Simulation summary

- In7GaTeSe7 (P3m1): PET-MAD-S 1.6+D3(BJ) (machine-learned potential) energy of formation -0.62 eV/atom
- NbWAs2P2 (Cm), uniaxially strained by +1.5% along [001]: DFT-PBEsol volume 16.3 Å³/atom
- SrCaTi2O6 (I-42m): DFT-PBEsol (remark: without LO-TO splitting) top optical phonon 815 cm-1
- Bi3SbTe6, 2D slab, uniaxial Δa/a_0 = -2.4%, with a the shortest lattice vector: CHGNet 0.3.0 (machine-learned potential) energy relative to the unstrained cell 0.794 meV/atom, uniaxial stress, positive in tension -0.303 N/m
- HfGeO4 (Cmmm), (001)-plane biaxial strain: +1%: DFT (LDA) hole mass (harmonic mean over directions) 1.662 m_e, energy relative to the unstrained cell 2.565 meV/atom, mean in-plane stress, positive in tension 4.157 GPa
- HfZrS2Se2 (P-3m1), uniaxially strained by +3% along [1-100]: r²SCAN+rVV10 (remark: without LO-TO splitting) top optical phonon 324 cm-1
- La2RuAlO6 (I4/m), uniaxially strained by +2.4% along [001]: AM05 density of states within about 0.2 eV of the Fermi level 0.466 states/eV per atom, spin polarisation near the Fermi level -86.29 %, largest spin moment on one atom 0.701 μB
- KSbO3 (Pnma), (100)-plane biaxial strain: -1.2%: HSE06@PBE (remark: doubtful: a single step from semilocal orbitals may not be sound here) calculated band gap 0.59 eV
- CdZn3S3Se (R3m): SevenNet-0 (machine-learned potential) lowest optical phonon at the zone centre (negative if imaginary) 71.26 cm⁻¹
- hexagonal-diamond Ge (P63/mmc), uniaxially strained by +3% along [11-20]: RPBE energy relative to the unstrained cell 6.811 meV/atom, uniaxial stress, positive in tension 2.987 GPa
- Sc3InN4 (C2/m): DFT-PBEsol (remark: without LO-TO splitting) top optical phonon 612 cm-1
- BiCoO2S (Pmm2), P = 4.5 GPa: rev-vdW-DF2 net moment 0.00 μB/atom
- Mg6As3Bi (R-3m), (0001)-plane biaxial strain: +0.75%: rSCAN calculated band gap 0.00 eV
- BAl5N6 (R32): PET-OMAD-S+D3(BJ) (machine-learned potential) energy of formation -1.32 eV/atom
- LiGaS2 (R-3m): PET-OMat-S (machine-learned potential) energy of formation -0.86 eV/atom
- TbNi4B (P6/mmm): DFT-PBE energy of formation -0.49 eV/atom
- BeLa2Sb2S (P-6m2): DFT-PBE energy of formation -0.65 eV/atom
- CdI2-type MgI2 (P-3m1), (0001)-plane biaxial strain: +2.4%: r²SCAN+D3(BJ) volume 35.6 Å³/atom; vs measured: unstrained MgI2 (P-3m1): volume 34.18 Å³/atom (150 K, diffraction)
- GeSi3 (P21/m), at 3 GPa: HSE03 calculated smallest direct gap 0.655 eV
- Ga3P2N (Cmc21), uniaxially strained by +2.4% along [001]: DFT-PBEsol volume 16.9 Å³/atom
- ordered SnS1.25Se0.75 (P3m1): PBE+D3(BJ) volume 23.7 Å³/atom
- In5PAsSb3 (R3m): DFT-PBE (remark: doubtful: it includes the strain energy of another functional's geometry) energy of formation -0.12 eV/atom
- half-Heusler LaPtBi (F-43m): LAK lowest optical phonon at the zone centre (negative if imaginary) 64.29 cm⁻¹
- ordered Hf0.75Zr0.25O2 (P-4m2): DFT-PBEsol volume 11.0 Å³/atom
- cubic SrRuO3, P = 2.5 GPa: DFT (LDA) net moment 0.11 μB/atom; vs measured: SrRuO3 (orthorhombic) at ambient pressure: saturation moment per atom 0.28 μB (low temperature)
- h-ScN (P63/mmc), -3% uniaxial strain along [0001], other dimensions held: revPBE+D3(BJ)-ATM (remark: without LO-TO splitting) top optical phonon 552 cm-1; vs measured: ScN (Fm-3m): highest zone-centre phonon 340.7 cm⁻¹ (film, spectroscopic ellipsometry)
- Sc4SeTe5 (Cm), at 4 GPa: r²SCAN+D3(BJ) lattice constant a 14.34 Å, lattice constant b 3.790 Å, lattice constant c 9.512 Å, density 5.796 g/cm³, mean distance to the nearest neighbour 2.757 Å
- zinc-blende ZnS (F-43m): SevenNet-0 (machine-learned potential) volume 20.2 Å³/atom; vs measured: volume 20.51 Å³/atom (diffraction)
- ordered CGe0.5Si0.5 (C2/m): DFT-PBE calculated band gap 0.00 eV
- HgZnSe2 (P3m1): DFT-r2SCAN lattice constant a 4.165 Å, lattice constant c 6.930 Å, density 6.761 g/cm³, mean distance to the nearest neighbour 2.514 Å, shortest distance from Se to its first shell of neighbours 2.450 Å, longest distance from Se to its first shell of neighbours 2.648 Å
- vysotskite (PdS) (P42/m): DFT-PBE elastic constant C44 25.27 GPa, Poisson's ratio (Hill average) 0.369, longitudinal speed of sound in a polycrystal 4.897 km/s, transverse speed of sound in a polycrystal 2.228 km/s, elastic Debye temperature 287.2 K
- MnFePtNi9 (P4mm), -2.4% equibiaxial strain in (110), other strain components zero: MACE-MPA-0 (machine-learned potential) energy relative to the unstrained cell 21.76 meV/atom, mean in-plane stress, positive in tension -13.36 GPa